Calculated properties

Within DFT (PBEsol), Ru2Nb5Ta (space group I4/mmm) is found to have a length of lattice vector a of 4.526 angstrom, a c of 12.88 angstrom, a crystallographic density Dx of 10.67 g/cm^3 and an avg. NN distance rNN of 2.766 angstrom.
InGaAl2N4 (space group R3m) was studied in r2SCAN meta-GGA, where its length of lattice vector a equals 3.216 angstrom, its c equals 31.86 angstrom, its crystallographic density Dx equals 5.142 g/cm^3 and its avg. NN distance rNN equals 1.923 angstrom.
Within r2SCAN meta-GGA, AlHg3La (space group I4mm) (biaxial ε∥ = +0.5%, (001) plane) is found to have a length of lattice vector a of 4.655 angstrom, a c of 11.19 angstrom, a crystallographic density Dx of 10.51 g/cm^3, an avg. NN distance rNN of 2.779 angstrom, a distance from lanthanum to the closest atom in its first coordination shell of 3.491 angstrom and a longest La bond length in the first coordination shell of 3.731 angstrom.
When Mg2SiO4 (orthorhombic, Pnma) at ambient pressure is measured, the density is 3.21 g/cm³ (298 K). magnesium orthosilicate (Mg2SiO4) (space group Cmc2_1) (at 5 GPa) was studied in r2SCAN meta-GGA, where its length of lattice vector a equals 2.743 angstrom, its unit-cell parameter b equals 9.287 angstrom, its c equals 9.296 angstrom, its crystallographic density Dx equals 3.946 g/cm^3, its avg. NN distance rNN equals 1.834 angstrom and its distance from silicon to the closest atom in its first coordination shell equals 1.703 angstrom.
AgNaC2 (space group P-6m2) was studied in HSE06 hybrid DFT, where its length of lattice vector a equals 4.425 angstrom, its c equals 5.323 angstrom, its crystallographic density Dx equals 2.849 g/cm^3, its avg. NN distance rNN equals 1.786 angstrom and its mean interatomic distance between sodium and its 6 nearest neighbouring atoms equals 2.629 angstrom.
Within r2SCAN meta-GGA, Cs2SeI4 (space group I4/mmm) (biaxial ε∥ = +3%, (001) plane) is found to have a length of lattice vector a of 8.711 angstrom, a c of 10.09 angstrom, a crystallographic density Dx of 3.697 g/cm^3, an avg. NN distance rNN of 3.167 angstrom, a distance from cesium to the closest atom in its first coordination shell of 3.989 angstrom and a longest Cs bond length in the first coordination shell of 3.989 angstrom.
Within r2SCAN meta-GGA, Ga3InPSb3 (space group R3m) is found to have a length of lattice vector a of 8.572 angstrom, a c of 10.55 angstrom, a crystallographic density Dx of 5.343 g/cm^3, an avg. NN distance rNN of 2.542 angstrom and a mean interatomic distance between gallium and its 4 nearest neighbouring atoms of 2.603 angstrom.
TlAgSe2 (space group R-3m) (biaxial ε∥ = +1.2%, (11-20) plane) was studied in DFT (PBEsol), where its length of lattice vector a equals 4.037 angstrom, its c equals 19.63 angstrom, its crystallographic density Dx equals 8.562 g/cm^3, its avg. NN distance rNN equals 2.770 angstrom, its distance from selenium to the closest atom in its first coordination shell equals 2.713 angstrom and its longest Se bond length in the first coordination shell equals 2.965 angstrom.
Ga3In2As2Sb3 (space group R3m) (biaxial ε∥ = -0.5%, (10-10) plane) was studied in r2SCAN meta-GGA, where its length of lattice vector a equals 4.339 angstrom, its c equals 52.94 angstrom, its crystallographic density Dx equals 5.530 g/cm^3, its avg. NN distance rNN equals 2.595 angstrom, its distance from antimony to the closest atom in its first coordination shell equals 2.635 angstrom and its longest Sb bond length in the first coordination shell equals 2.824 angstrom.
Within rVV10, RhO2F6 (space group P-1) (at 2 GPa) is found to have a length of lattice vector a of 4.738 angstrom, a unit-cell parameter b of 4.899 angstrom, a c of 4.954 angstrom, a crystallographic density Dx of 3.745 g/cm^3, an avg. NN distance rNN of 1.723 angstrom and a distance from rhodium to the closest atom in its first coordination shell of 1.872 angstrom.
In2Al2N3As (space group Pmm2) was studied in r2SCAN meta-GGA, where its length of lattice vector a equals 3.417 angstrom, its unit-cell parameter b equals 3.585 angstrom, its c equals 10.02 angstrom, its crystallographic density Dx equals 5.421 g/cm^3 and its avg. NN distance rNN equals 2.060 angstrom.
Within r2SCAN meta-GGA, SrMgAg5 (space group I-4m2) (-0.75% uniaxial strain along [001]) is found to have a length of lattice vector a of 7.279 angstrom, a c of 5.445 angstrom, a crystallographic density Dx of 7.498 g/cm^3, an avg. NN distance rNN of 2.840 angstrom, a distance from strontium to the closest atom in its first coordination shell of 3.152 angstrom and a longest Sr bond length in the first coordination shell of 3.375 angstrom.
Sn3SeS5 (space group R3) (-2.25% uniaxial strain along [11-20]) was studied in r2SCAN+D3(BJ), where its length of lattice vector a equals 6.378 angstrom, its c equals 18.16 angstrom, its crystallographic density Dx equals 4.706 g/cm^3, its avg. NN distance rNN equals 2.556 angstrom, its distance from tin to the closest atom in its first coordination shell equals 2.540 angstrom and its longest Sn bond length in the first coordination shell equals 2.685 angstrom.
Within HSE06 hybrid DFT, MgAs2 (space group I4_122) is found to have a length of lattice vector a of 7.938 angstrom, a c of 4.602 angstrom, a crystallographic density Dx of 3.989 g/cm^3, an avg. NN distance rNN of 2.523 angstrom and a mean interatomic distance between arsenic and its 4 nearest neighbouring atoms of 2.559 angstrom.
Within r2SCAN meta-GGA, Ga2MgSiAs4 (space group I-42m) is found to have a length of lattice vector a of 5.769 angstrom, a c of 11.11 angstrom, a crystallographic density Dx of 4.414 g/cm^3 and an avg. NN distance rNN of 2.415 angstrom.
Within r2SCAN meta-GGA, AlGaSrTe4 (space group P4/nbm) is found to have a length of lattice vector a of 8.354 angstrom, a c of 6.746 angstrom, a crystallographic density Dx of 4.901 g/cm^3, an avg. NN distance rNN of 2.765 angstrom and a mean interatomic distance between tellurium and its 2 nearest neighbouring atoms of 2.640 angstrom.
When CsPbI3 (Pnma) is measured, a = 10.45, b = 4.796, c = 17.76 Å (single crystal, 295 K, single-crystal X-ray diffraction, on the paper's own axes). black orthorhombic cesium lead iodide was studied in HSE06 hybrid DFT, where its length of lattice vector a equals 10.81 angstrom, its unit-cell parameter b equals 4.861 angstrom, its c equals 18.08 angstrom, its crystallographic density Dx equals 5.040 g/cm^3, its avg. NN distance rNN equals 3.340 angstrom and its distance from cesium to the closest atom in its first coordination shell equals 3.961 angstrom.
Within r2SCAN+D3(BJ), TiHf2Se3S3 (space group P1) (at 4.5 GPa) is found to have a length of lattice vector a of 6.149 angstrom, a unit-cell parameter b of 6.158 angstrom, a c of 6.672 angstrom, a crystallographic density Dx of 6.583 g/cm^3, an avg. NN distance rNN of 2.482 angstrom and a distance from selenium to the closest atom in its first coordination shell of 2.542 angstrom.
In3GaP3Sb (space group R3m) (-1.5% uniaxial strain along [1-100]) was studied in r2SCAN meta-GGA, where its length of lattice vector a equals 4.176 angstrom, its c equals 41.37 angstrom, its crystallographic density Dx equals 4.965 g/cm^3, its avg. NN distance rNN equals 2.514 angstrom, its distance from antimony to the closest atom in its first coordination shell equals 2.597 angstrom and its longest Sb bond length in the first coordination shell equals 2.828 angstrom.
Experimentally, NiSi (B31 (MnP type), Pnma) has a density of 5.86 g/cm³. B20 nickel monosilicide (space group P2_13) was studied in r2SCAN meta-GGA, where its length of lattice vector a equals 4.465 angstrom, its crystallographic density Dx equals 6.476 g/cm^3, its avg. NN distance rNN equals 2.334 angstrom, its distance from nickel to the closest atom in its first coordination shell equals 2.334 angstrom and its longest Ni bond length in the first coordination shell equals 2.419 angstrom.
NiRu2Mo (space group P4/mmm) was studied in r2SCAN meta-GGA, where its length of lattice vector a equals 3.807 angstrom, its c equals 3.650 angstrom, its crystallographic density Dx equals 11.20 g/cm^3 and its avg. NN distance rNN equals 2.637 angstrom.
Within r2SCAN meta-GGA, CuTaO3 (space group C2/m) is found to have a length of lattice vector a of 9.524 angstrom, a unit-cell parameter b of 8.534 angstrom, a c of 6.763 angstrom, a crystallographic density Dx of 7.069 g/cm^3, an avg. NN distance rNN of 1.845 angstrom and a β angle of the conventional unit cell of 90.19 deg.
As measured, unstrained NiAl3 (Pnma) has a density of 3.957 g/cm³ (X-ray). Within r2SCAN meta-GGA, nickel trialuminide (NiAl3) (space group C2/m) (uniaxial strain ∥ [100]: +2%) is found to have a length of lattice vector a of 9.065 angstrom, a unit-cell parameter b of 2.748 angstrom, a c of 4.585 angstrom, a crystallographic density Dx of 4.170 g/cm^3, an avg. NN distance rNN of 2.566 angstrom and a distance from aluminum to the closest atom in its first coordination shell of 2.537 angstrom.
HgCdS2 (space group R3m) (at 6 GPa) was studied in HSE06 hybrid DFT, where its length of lattice vector a equals 4.064 angstrom, its c equals 39.72 angstrom, its crystallographic density Dx equals 6.614 g/cm^3, its avg. NN distance rNN equals 2.485 angstrom, its distance from cadmium to the closest atom in its first coordination shell equals 2.480 angstrom and its longest Cd bond length in the first coordination shell equals 2.483 angstrom.